First-principles data

SrMgS2O8 (space group P-3m1) was studied in MACE-MPA-0 (machine-learned potential), where its G$_{Hill}$ equals 25.20 GPa, its isotropic Young's modulus in the Voigt–Reuss–Hill (VRH) scheme equals 65.06 GPa, its C11 equals 109.3 GPa, its C12 equals 61.09 GPa, its C13 equals 22.51 GPa and its C33 equals 66.52 GPa.
ZnHgTe$_2$ (space group P3m1, No. 156) (+1.5% (11$\bar{2}$0) biaxial strain) was studied in optB86b-vdW+U, where its calculated E$_{gap}$ equals 0.00 eV.
tetragonal BaTiO3 (space group P4mm) was studied in r2SCAN meta-GGA, where its lattice parameter along the a axis equals 3.973 angstrom, its unit-cell parameter c equals 4.110 angstrom, its mass density equals 5.969 g/cm3, its nearest-neighbor distance averaged over all atoms equals 2.085 angstrom and its d$_{min}$(Ti–first shell) equals 1.822 angstrom. Experimentally, it has a = 4.01 Å and a density of 5.9988 g/cm³ (tetragonal, single crystal, 298 K).
Within r2SCAN-L, In$_2$SSe$_2$ (space group Cm, No. 8) is found to have an atomic volume of 28.8 Å³/atom.
C15 TiCr$_2$ (uniaxial strain ε = +0.5% along [111]) was studied in EV93, where its D(E) averaged from about 0.2 eV below to about 0.2 eV above E$_F$ equals 0.522 states/eV per atom.
HfWSi (space group Fmmm) was studied in r2SCAN+SOC, where its atomic volume equals 16.0 Å³/atom.
KMg$_4$SbBi$_2$ (space group P4/mmm, No. 123) (uniaxial strain ε = +2.4% along [001]) was studied in DFT (PBEsol), where its lowest ω$_{opt}$(Γ) (< 0 if imaginary) equals 40.89 cm^-1.
Ba2AuP (space group Fm-3m) (-0.75% biaxial strain in the (111) plane) was studied in r2SCAN meta-GGA, where its atomic volume equals 30.4 Å³/atom.
Within PET-OMAD-S (machine-learned potential), NbSi (space group Cmcm) is found to have a G$_{Hill}$ of 82.13 GPa, an isotropic Young's modulus in the Voigt–Reuss–Hill (VRH) scheme of 212.2 GPa, an isotropic Poisson ratio (VRH) of 0.292, a polycrystalline P-wave velocity of 6.488 km/s, a shear sound speed (polycrystalline) of 3.519 km/s and a Debye temperature (elastic) of 472.5 K.
InGeSb (space group P6$_3$mc, No. 186) was studied in PET-MAD-S 1.6 (machine-learned potential), where its C44 equals 23.60 GPa, its isotropic Poisson ratio (VRH) equals 0.261, its polycrystalline P-wave velocity equals 2.948 km/s, its shear sound speed (polycrystalline) equals 1.676 km/s and its Debye temperature (elastic) equals 184.4 K.
Within AFQMC, Ca$_2$SF$_2$ (space group I4/mmm, No. 139) is found to have a crystal binding energy relative to isolated atoms of 5.096 eV/atom.
Within r2SCAN meta-GGA, Ag$_2$SiS$_3$ (space group Cc, No. 9) is found to have a d$_{min}$(Ag–first shell) of 2.510 angstrom and a longest Ag bond length in the first coordination shell of 2.640 angstrom.
ordered GeS0.5Se0.5Te (space group Imm2) was studied in HSE06 hybrid DFT, where its calculated E$_{gap}$ equals 0.00 eV.
Within r2SCAN meta-GGA, PtPd (space group Pmmn) is found to have a D(E) averaged from about 0.2 eV below to about 0.2 eV above E$_F$ of 1.865 states/eV per atom, an average band velocity magnitude at E$_F$ of 2.736 10⁵ m/s, a Drude plasma energy ħω_p averaged over directions of 6.730 eV and an orientation-averaged ρλ product of 5.044 10⁻¹⁶ Ω m².
Within DFT (PBEsol), KNaLiVS$_4$ (space group I$\bar{4}$, No. 82) is found to have a hole effective mass (harmonic mean over directions) of 1.121 m_e, a G$_{Hill}$ of 8.87 GPa, an isotropic Young's modulus in the Voigt–Reuss–Hill (VRH) scheme of 23.85 GPa, a C11 of 52.98 GPa and a C12 of 20.64 GPa.
Pt$_2$CoAl$_3$ (space group P4/mmm, No. 123) (uniaxial strain ε = +0.75% along [110]) was studied in HSE06 hybrid DFT, where its atomic volume equals 13.3 Å³/atom.
Within r2SCAN meta-GGA, AgSiAs (space group R3m, No. 160) (in the AgSiP lattice) is found to have a calculated lowest direct band-gap energy E$_{dir}$ of 1.298 eV.
antiperovskite Mn$_3$HgN was studied in HSE06 hybrid DFT (remark: not the ground state), where its D(E) averaged from about 0.2 eV below to about 0.2 eV above E$_F$ equals 0.098 states/eV per atom, its spin polarization near the Fermi level equals 15.84 % and its maximum spin magnetic moment on a single atom equals 3.952 μB.
Within HSE06 hybrid DFT, Ca$_2$RhZn$_3$ (space group R$\bar{3}$m, No. 166) is found to have a lowest ω$_{opt}$(Γ) (< 0 if imaginary) of 94.40 cm^-1.
Within MN12-SX, AgBiOSe (space group P4/nmm, No. 129) (+3% (110) biaxial strain) is found to have a calculated E$_{gap}$ of 1.14 eV. When unstrained AgBiOSe (P4/nmm) is measured, the band gap is 0.96 eV (powder, optical characterization).
Within TM, Mg$_2$Be$_2$SSe$_3$ (space group P3m1, No. 156) is found to have a calculated E$_{gap}$ of 3.16 eV.
Within DFT (PBEsol), BaMg$_2$AuZn (space group I4mm, No. 107) is found to have a lowest ω$_{opt}$(Γ) (< 0 if imaginary) of 71.28 cm^-1, a ρ$_{ab}$ (phonon-limited, 300 K) of 21.16 uOhm cm, a c-axis resistivity due to electron-phonon scattering at 300 K of 23.98 uOhm cm, an electron-phonon interaction constant lambda of 0.457 and an electronic MFP λ$_e$ (T = 300 K) of 6.496 nm.
Within DFT (PBEsol), Gd3RhZn2 (space group P4/mmm) (remark: without LO-TO splitting) is found to have a top zone-centre optical mode of 140 cm^-1.
Within MS-PBEl, Ta$_5$V (space group Cmmm, No. 65) is found to have a D(E) averaged from about 0.2 eV below to about 0.2 eV above E$_F$ of 1.445 states/eV per atom.